Calculations on scandium orthotantalate [C2/c, #15] ((001) plane strained biaxially by -2.4%) with PET-OMat-S+D3(BJ) (machine-learned potential) (remark: without LO-TO splitting) yield a highest optical phonon frequency at Γ of 830 cm^-1.
Calculations on HfCuNi3Zn [R3m, #160] with r2SCAN (remark: without LO-TO splitting) yield a highest optical phonon frequency at Γ of 388 cm^-1.
With HSE06, we obtain for CaNiSi2 [R-3m, #166] (remark: without LO-TO splitting) a highest optical phonon frequency at Γ of 341 cm^-1.
With PBEsol, we obtain for barium metasilicate [R-3m, #166] (remark: without LO-TO splitting) a highest optical phonon frequency at Γ of 793 cm^-1.
Calculations on tin monocarbide [Imm2, #44] (lattice fixed to that of GeC) with PBEsol (remark: without LO-TO splitting) yield a highest optical phonon frequency at Γ of 1402 cm^-1.
Calculations on GaB2N3 [P3m1, #156] with PBEsol (remark: without LO-TO splitting) yield a highest optical phonon frequency at Γ of 1178 cm^-1.
Calculations on TiMnRhSn [F-43m] with r2SCAN (remark: without LO-TO splitting) yield a highest optical phonon frequency at Γ of 250 cm^-1.
Calculations on Pb4CdSnSe6 [P-3m1, #164] with r2SCAN (remark: without LO-TO splitting) yield a highest optical phonon frequency at Γ of 158 cm^-1.
With HSE12, we obtain for Ag3Sb [Pmmn, #59] (remark: without LO-TO splitting) a highest optical phonon frequency at Γ of 135 cm^-1.
Calculations on Sc3PtGa5 [P-62m, #189] with HSE06 (remark: without LO-TO splitting) yield a highest optical phonon frequency at Γ of 252 cm^-1.
Calculations on niobium disulphide [R-3m, #166] (under 0.5 GPa pressure) with HSE06+D3(BJ) (remark: without LO-TO splitting) yield a highest optical phonon frequency at Γ of 435 cm^-1. Experimentally, NbS2 (3-layer polytype, R3m) at ambient pressure has a highest zone-centre phonon of 450 cm⁻¹ (Raman spectroscopy).
Calculations on Y2In3Ga3N8 [P3m1] with PBEsol (remark: without LO-TO splitting) yield a highest optical phonon frequency at Γ of 701 cm^-1.